DFT results

ordered YGa0.5Al0.5N2 (space group P2/m) was studied in DFT (r2SCAN), where its lowest q = 0 optical phonon frequency ν_opt (minus sign if imaginary) equals 48.45 1/cm. BiSbSe2Te (space group R3m) was studied in PBE+D3(BJ), where its lowest q = 0 optical phonon frequency ν_opt (minus sign if imaginary) equals 50.15 1/cm. gamma-titanium monohydride (space group P42/mmc) ((001) plane strained biaxially by +2.4%) was studied in DFT-PBEsol, where its lowest q = 0 optical phonon frequency ν_opt (minus sign if imaginary) equals 192.4 1/cm. NiIn2 (space group P-3m1) was studied in MACE-MPA-0 (machine-learned potential), where its lowest q = 0 optical phonon frequency ν_opt (minus sign if imaginary) equals 66.20 1/cm. LiCuB2Si2 (space group P-3m1) was studied in DFT-PBE, where its lowest q = 0 optical phonon frequency ν_opt (minus sign if imaginary) equals -46.71 1/cm. Within PBE+D3(BJ), TaWSSe3 (space group P3m1) is found to have a lowest q = 0 optical phonon frequency ν_opt (minus sign if imaginary) of 22.98 1/cm. WC-type tungsten mononitride (-2.25% biaxial strain in (0001), no Poisson relaxation) was studied in DFT (r2SCAN), where its lowest q = 0 optical phonon frequency ν_opt (minus sign if imaginary) equals 506.8 1/cm. Within DFT-PBE, wurtzite Si0.5Ge0.5 (space group P63mc) (-3.6% strain along the [0001] axis, no transverse cell relaxation) is found to have a lowest q = 0 optical phonon frequency ν_opt (minus sign if imaginary) of 52.30 1/cm. Ga6P5As (space group P3m1) (sheared by +4.5% between the [0001] and [1-100] axes) was studied in DFT (r2SCAN), where its lowest q = 0 optical phonon frequency ν_opt (minus sign if imaginary) equals 47.18 1/cm, its direction-averaged optical dielectric constant equals 9.498 and its direction-averaged n(0) equals 3.082. RuNiCuAl3 (space group Cmcm) was studied in SevenNet-0 (machine-learned potential) (remark: doubtful: it relaxed to a cell whose proportions differ from the given one's by over 8%), where its lowest q = 0 optical phonon frequency ν_opt (minus sign if imaginary) equals -51.16 1/cm. Within SevenNet-l3i5+D3(BJ) (machine-learned potential), stannite silver zinc tin sulfide (sheared by +5.4% between the [110] and [001] axes) is found to have a lowest q = 0 optical phonon frequency ν_opt (minus sign if imaginary) of 44.01 1/cm. Sn2CS (space group P63/mmc) was studied in PET-OMAD-S (machine-learned potential), where its lowest q = 0 optical phonon frequency ν_opt (minus sign if imaginary) equals 21.05 1/cm. Within DFT (r2SCAN), gamma-CuTi-type ZrAg is found to have a lowest q = 0 optical phonon frequency ν_opt (minus sign if imaginary) of 124.6 1/cm. Within MACE-MPA-0 (machine-learned potential), LaRh3B (space group Pm-3m) (+0.75% uniaxial strain along [001]) is found to have a lowest q = 0 optical phonon frequency ν_opt (minus sign if imaginary) of 98.65 1/cm. Within Stillinger-Weber (force field), wurtzite gallium nitride (+2% strain along the [1-100] axis, no transverse cell relaxation) is found to have a lowest q = 0 optical phonon frequency ν_opt (minus sign if imaginary) of 170.9 1/cm. Within PET-OMat-S (machine-learned potential), GeSi2O6 (space group C2) (+3% strain along the [100] axis, no transverse cell relaxation) is found to have a lowest q = 0 optical phonon frequency ν_opt (minus sign if imaginary) of 111.9 1/cm. Within PET-OMat-S (machine-learned potential), CoNi3GeSi (space group P3m1) is found to have a lowest q = 0 optical phonon frequency ν_opt (minus sign if imaginary) of 104.3 1/cm. NaYAsBr (space group P4/mmm) was studied in DFT (r2SCAN), where its lowest q = 0 optical phonon frequency ν_opt (minus sign if imaginary) equals 70.74 1/cm. Within DFT-PBEsol, zinc-blende BeSe (space group F-43m) (+3% shear strain between [110] and [001]) is found to have a lowest q = 0 optical phonon frequency ν_opt (minus sign if imaginary) of 498.7 1/cm, a direction-averaged optical dielectric constant of 6.127 and a direction-averaged n(0) of 2.475. In experiments on unstrained BeSe (F-43m), the electronic permittivity is 6.1. Al2Cu (space group P-3m1) ((0001) plane strained biaxially by -1%) was studied in DFT (LDA), where its lowest q = 0 optical phonon frequency ν_opt (minus sign if imaginary) equals 160.7 1/cm. Within DFT (LDA), wurtzite AlN (space group P63mc) is found to have a lowest q = 0 optical phonon frequency ν_opt (minus sign if imaginary) of 239.5 1/cm, a direction-averaged optical dielectric constant of 4.511, a direction-averaged n(0) of 2.124 and a birefringence Δn (ne − no) of 0.052. In experiments on it, the electronic permittivity is 4.6 and the refractive index is 2.2. Co2TaO4 (space group Imma) was studied in PET-OMat-S (machine-learned potential), where its lowest q = 0 optical phonon frequency ν_opt (minus sign if imaginary) equals -33.51 1/cm. A 2D sheet of gallium telluride (GaTe) was studied in DFT-PBEsol, where its lowest q = 0 optical phonon frequency ν_opt (minus sign if imaginary) equals 43.55 1/cm. Within DFT (r2SCAN), cubic barium titanate (uniaxial strain ∥ [110]: -2.4%) is found to have a lowest q = 0 optical phonon frequency ν_opt (minus sign if imaginary) of -247.0 1/cm.